LaTaN2O (space group Pbcm), (010) surface, 11.2 Å film by TM => ionization potential 5.2 eV
tetragonal Pt9Zn2In (space group P4/mmm), point defect V_Pt^× (site 2 of 4), simulation box of 24 atoms by r²SCAN => mean outward shift of the defect site's first shell of neighbours -0.040 Å, largest shift of a host atom 0.094 Å
MgHN (space group Ama2), (110) surface, 7.0 Å film by r²SCAN => electron affinity 2.2 eV
ZrTi2Co6P6 (space group Fmmm) by SevenNet-0 (machine-learned potential) => highest zone-centre vibration of the computed cell 508.5 cm⁻¹, energy of mixing from ZrCo2P2 and TiCo2P2 in the I4/mmm structure 3.588 meV/atom
RuAl2 (space group Fddd), Mo substituting for Ru, 1 in 8 by r²SCAN+rVV10 (remark: doubtful: the moment doesn't fit the electron count, so bands are partly filled on this k-mesh) => net spin moment of the cell 1.175 μB, largest spin moment on one atom 0.545 μB
cubic MgScPdNi (space group F-43m), point defect V_Ni^×, 32-atom cell, μi = μi(pure element) by PBEsol => formation energy 0.8 eV
triclinic GeSiC (space group P1), point defect V_Ge^× (site 1 of 4), 48-atom cell, μi = μi(pure element) by HSE06 (remark: doubtful: it includes the strain energy of another functional's geometry) => formation energy -0.6 eV
tetragonal MgPt5P (space group P4/mmm), point defect Cl_P, sublattice concentration 1/4 by r²SCAN+SOC => density of states within about 0.4 eV of the Fermi level 0.433 states/eV per atom
rhombohedral Pt2PdNi4 (space group R3m) by r²SCAN+rVV10 (remark: doubtful: it includes the strain energy of another functional's geometry) => formation energy 0.0 eV per atom
tetragonal TaMo3(001) surface (space group P4/nmm), film thickness 12.7 Å by PBEsol => work function 4.1 eV
rhombohedral TiTaNb2C3 (space group R3m), point defect V_C^× (site 3 of 3), 28-atom cell, μi = μi(pure element) by r²SCAN => formation energy 0.7 eV
monoclinic V3Mo8(100) surface (space group C2/m), film thickness 4.7 Å by SevenNet-l3i5 (machine-learned potential) => surface energy 2.6 J/m²
rhombohedral SrThCl6(10-10) surface (space group R-3), film thickness 7.8 Å by PBEsol => mean distance to the nearest neighbour 2.690 Å, distance between the film's outermost nuclei 8.826 Å, shortest distance between two atoms 2.534 Å
Rb2NaMnO4 (space group P21/m) by CHGNet 0.3.0 (machine-learned potential) => volume 18 Å³ per atom [experimental value: volume = 17.55 Å³/atom (293 K, diffraction)]
orthorhombic Sr2ZnPAs(110) surface (space group Cmc21), film thickness 4.1 Å by HSE06 => mean distance to the nearest neighbour 2.582 Å, distance between the film's outermost nuclei 3.702 Å, shortest distance between two atoms 2.328 Å
tetragonal zircon BiVO4, point defect Pt_V, sublattice concentration 1/6 by TM => net spin moment of the cell 1 μB, largest spin moment on one atom 0.374 μB